Computed values

LiC12 (space group P6/mmm, no. 191), atomically thin sheet, 1-layer / DFT-r2SCAN (remark: doubtful: it includes the strain energy of another functional's geometry) / cleavage energy: 0.13 J/m²
TaN (space group P-3m1), neutral H interstitial, 36-atom cell, N-rich / PET-OMAD-S (machine-learned potential) / E_form: 1.33 eV
NaBiSSe (space group R3m, no. 160) / DFT-PBEsol / lowest optical-branch frequency at the BZ center (negative for an imaginary mode): 83.00 1/cm
rocksalt HfN / optB88-vdW / near-Fermi-level density of states (DOS, window half-width ≈ 0.4 eV): 0.279 states/eV per atom
Mo2AsP3 (space group Cm) / LAK / calculated energy band gap: 0.00 eV
rocksalt LiCl (space group Fm-3m, no. 225), neutral lithium-site vacancy, supercell of 32 atoms, under lithium-rich conditions / MACE-MPA-0+D3(BJ) (machine-learned potential) / E_form: 4.40 eV
Ga3TeSe2, atomically thin sheet / TPSS / CBM depth below vacuum: 3.72 eV
Hf3ZrGe2Si6 (space group C2) / DFT-PBEsol / heat of formation: -0.61 eV per atom
ScIn2AlN4 (space group Pmmm, no. 47) / DFT-PBEsol / mean atomic volume: 11.5 Å³ per atom
3R-WS2, atomically thin sheet, N = 5 layers / PBE+D3(BJ) (remark: doubtful) / ionization energy: 4.84 eV; vs measured: WS2 (R3m): ionisation energy = 5.74 eV (film, 1 layer)
Pt2Ga3 (space group P-3m1, no. 164), neutral gallium-site vacancy (11-fold site), supercell of 30 atoms, under platinum-rich conditions / DFT-r2SCAN / E_form: 0.21 eV
ZrSnS4 (space group Imma, no. 74) / DFT-PBE / heat of formation: -0.90 eV per atom